1. MgO(110), 19.3 Å thick layer: PBE0@PBE calculated min. direct gap 4.514 eV [expt.: bulk MgO (rock-salt, Fm-3m): band gap = 7.8 eV (approximate)]
2. ordered PbS0.5Se0.5 in C2/m: DFT (PBEsol) calculated min. direct gap 0.177 eV [expt.: PbS0.5Se0.5 (alloy, Fm-3m): band gap = 0.33 eV (300 K)]
3. Ga2S2Se(100) in Imm2, 3.7 Å thick layer: DFT (PBE) calculated min. direct gap 2.718 eV
4. Ca2NH in P-3m1: PBEsol+D3 calculated min. direct gap 1.754 eV
5. PbSnI6 in R3, free-standing 2D crystal, N = 2 layers: r2SCAN+rVV10 calculated min. direct gap 1.120 eV
6. 2H beta-GaSe, free-standing 2D crystal, N = 2 layers: HSE06@PBE calculated min. direct gap 2.314 eV [expt.: bulk GaSe (P63/mmc): smallest direct gap = 1.97 eV (powder, diffuse reflectance)]
7. InS in P63/mmc, free-standing 2D crystal, 1 ML: PBE+D3(BJ) calculated min. direct gap 1.972 eV [expt.: bulk InS (orthorhombic, Pnnm): smallest direct gap = 2.58 eV (single crystal, 10 K, optical absorption)]
8. ordered CdS0.6Se0.4(010) in Cm, 6.4 Å thick layer: vdW-DF-cx calculated min. direct gap 1.781 eV
9. IrSbTe(100) in Pca21, 12.8 Å thick layer: HSE06@PBE calculated min. direct gap 0.768 eV
10. ordered Ge0.5Si0.5O2(100) in Pmn21, 5.6 Å thick layer: PBE0@PBE calculated min. direct gap 5.551 eV
11. AlInGaPSb2(110) in C2221, 5.7 Å thick layer: PBE0@PBE calculated min. direct gap 2.026 eV
12. InAlO3(100) in C2/m, 6.3 Å thick layer: DFT (PBE) calculated min. direct gap 2.708 eV
13. TiGe2O6(001) in C2/c, 5.2 Å thick layer: HSE06 hybrid DFT calculated min. direct gap 4.603 eV
14. W2MoS3Se3 in Cm: PBE+D3(BJ) calculated min. direct gap 1.415 eV
15. InGa2P3(010) in Imm2, 11.8 Å thick layer: revPBE calculated min. direct gap 1.582 eV
16. BiSbSe3(100) in Pnma, 17.4 Å thick layer: r2SCAN meta-GGA calculated min. direct gap 1.345 eV
17. KAgSiO3 in C2/c: PBE0@PBE calculated min. direct gap 3.900 eV
18. 2H-ZnS: HSE06@PBE calculated min. direct gap 3.465 eV [expt.: band gap = 3.91 eV (2H, 2 K, gap at Gamma)]
19. ordered InP0.6As0.4(11-20) in R3m, 8.6 Å thick layer: r2SCAN meta-GGA calculated min. direct gap 1.339 eV [expt.: InP0.6As0.4 (alloy, F-43m): band gap = 0.93 eV (film, 4 K, photoluminescence)]
20. ordered In0.5Al0.5N in P3m1: DFT (PBEsol) calculated min. direct gap 0.631 eV [expt.: In0.5Al0.5N (alloy, wurtzite, P63mc): optical gap = 2.56 eV (film, sputtered on sapphire, degenerate n-type 10^20-10^21 cm-3, Burstein-Moss shifted)]
21. HfSnO4(100) in Cmmm, 16.9 Å thick layer: DFT-LDA calculated min. direct gap 1.433 eV
22. MgSn2O3 in C2/m, sheet, 1 layer: r2SCAN+rVV10 calculated min. direct gap 2.687 eV
23. Ge2SSe in P21/m, sheet, 2 layers: HSE06@PBE calculated min. direct gap 1.875 eV [expt.: bulk Ge2SSe (alloy, Pnma): smallest direct gap = 1.38 eV (polarised absorption and photoreflectance)]
24. LaY2LuO6 in P3m1, (11-20) surface, 7.4 Å film: r2SCAN meta-GGA calculated min. direct gap 3.333 eV
25. Al2CS in R3m: r2SCAN meta-GGA calculated min. direct gap 2.130 eV
26. diamond cubic Si in Fd-3m, (001) surface, 5.4 Å film, hydrogen-capped: DFT (PBE) calculated min. direct gap 2.115 eV [expt.: bulk Si (Fd-3m): smallest direct gap = 3.5 eV (single crystal, approximate)]
27. ordered Na0.75Li0.25S(11-20) in P-6m2, 8.6 Å thick layer: vdW-DF calculated min. direct gap 1.436 eV
28. SnO in Pbcm, free-standing 2D crystal, N = 2 layers: HSE06@PBE calculated min. direct gap 2.769 eV [expt.: bulk SnO (P4/nmm): smallest direct gap = 2.27 eV]
29. SnSeS, (110) slab, ≈8-Å-thick layer, film plane {100} in the underlying cubic frame, outermost S exchanged for Te: r2SCAN meta-GGA calculated min. direct gap 0.641 eV
30. WMoO4Br4 in Pm, free-standing 2D crystal, 1 ML: HSE06@PBE calculated min. direct gap 2.295 eV
31. LiOH in P4/nmm, free-standing 2D crystal, N = 4 layers: HSE06+D4 calculated min. direct gap 5.328 eV
32. PbSiCS in R3m: LDA (VWN) calculated min. direct gap 0.416 eV